Calculated properties

trigonal ZnMg<sub>2</sub>S<sub>3</sub> (P-3m1) | PBE | formation energy per atom -1.11 eV per atom
molybdenite (MoS<sub>2</sub>) (P6<sub>3</sub>/mmc), under an applied pressure of 0.5 GPa | rev-vdW-DF2 | atomic volume 17.7 Å³/atom [experiment: MoS2 (P63/mmc) at ambient pressure: volume 17.86 Å³/atom (diffraction)]
orthorhombic GaNd (Cmcm) | PBE | longest Ga bond length in the first coordination shell 2.632 Å
HfTi3O8 (Cm), +2.4% shear strain between [001] and [010] | PET-OMat-S (machine-learned potential) | strain energy 1.165 meV atom⁻¹ | shear stress τ 1.199 GPa
rhombohedral Ag<sub>2</sub>Li<sub>7</sub>N<sub>3</sub> (R-3m) | PBE | theoretical density 3.589 g/cc | avg. NN distance r<sub>NN</sub> 2.057 Å | a 6.338 Å | lattice constant c 12.22 Å | mean Ag-site bond distance (CN = 2) 2.094 Å
orthorhombic Nb<sub>2</sub>CN (Pmm2) | PBEsol | N(E) within ~0.2 eV of E<sub>F</sub> 0.551 states/eV per atom | average v<sub>F</sub> 3.624 10⁵ m/s
orthorhombic HfO<sub>2</sub> (Pbca) | HSE06 | calculated band gap E<sub>g</sub> 5.99 eV [experiment: HfO2 (amorphous): band gap 5.7 eV (electron energy loss spectroscopy)]
orthorhombic TaPb<sub>2</sub>ScO<sub>6</sub> (Amm2), -2% equibiaxial strain in (001) | rev-vdW-DF2 | calculated band gap E<sub>g</sub> 2.85 eV
Co (Fm-3m) | PBE (remark: doubtful) | N(E) within ~0.4 eV of E<sub>F</sub> 2.286 states/eV per atom | highest Γ-point phonon frequency of the simulation cell 285.8 cm-1
tetragonal Fe<sub>3</sub>NdBa<sub>2</sub>O<sub>8</sub> (P4/mmm) | PBE+U | atomic volume 13.7 Å³/atom
tetragonal PbHfSr<sub>2</sub>O<sub>6</sub> (P4/m) | PBE | atomic volume 14.6 Å³/atom
trigonal Zn<sub>2</sub>CdMg<sub>3</sub>Se<sub>6</sub> (P3m1) | MACE-MPA-0 (machine-learned potential) | bulk modulus B<sub>0</sub> 48 GPa
rhombohedral YKS<sub>2</sub> (R-3m) | r2SCAN | atomic volume 25.9 Å³/atom [experiment: volume 25.54 Å³/atom (293 K, diffraction)]
DyBi2O4Cl (P4/mmm) | r2SCAN | maximum local spin moment 4.840 μB
fcc Ag | PBE | bulk modulus B<sub>0</sub> 93 GPa [experiment: bulk modulus 103.6 GPa (fcc, 298 K)]
monoclinic ZrHf<sub>3</sub>N<sub>4</sub> (C2/m), +3% uniaxial deformation along [010] | PBEsol | N(E) within ~0.2 eV of E<sub>F</sub> 0.307 states/eV per atom | strain energy 11.18 meV atom⁻¹ | tension-positive uniaxial stress 10.39 GPa
Zn3HgTe4 (P-43m), P-42m order | PW91 (remark: doubtful: it includes the strain energy of another functional's geometry) | configurational energy (P-43m ordering taken as zero) -0.100 meV atom⁻¹
NiAs-type SnPt, uniaxial ε_[0001] = -1.5%, ε<sub>⊥</sub> = 0 | LAK | calculated band gap E<sub>g</sub> 0.00 eV [experiment: unstrained SnPt (B8_1, P63/mmc): band gap 0 eV (a metal, no gap)]
wurtzite ZnO (P63mc) | PBE0@PBE | calculated minimum vertical band gap 3.249 eV [experiment: band gap 3.37 eV (powder, 10 K, photoluminescence)]
MnZnAsF (P3m1), at 6 GPa | CHGNet 0.3.0 (machine-learned potential) | atomic volume 18.0 Å³/atom
Ni2CuSn (Fm-3m) | LDA | calculated band gap E<sub>g</sub> 0.00 eV
Se (P21/c), -0.5% biaxial strain in the (001) plane | rev-vdW-DF2 | atomic volume 29.3 Å³/atom [experiment: unstrained Se (P21/c): volume 30.28 Å³/atom (diffraction)]
orthorhombic Cs2ZnS2 (Ibam, No. 72) | PBE+D3(BJ) | atomic volume 31.5 Å³/atom
rhombohedral ZnGeTi<sub>2</sub>O<sub>6</sub> (R3), -3% biaxial strain parallel to (0001), zero out-of-plane strain | r2SCAN | avg. NN distance r<sub>NN</sub> 1.896 Å | shortest O–neighbor distance in the first coordination shell 1.852 Å | longest O bond length in the first coordination shell 2.028 Å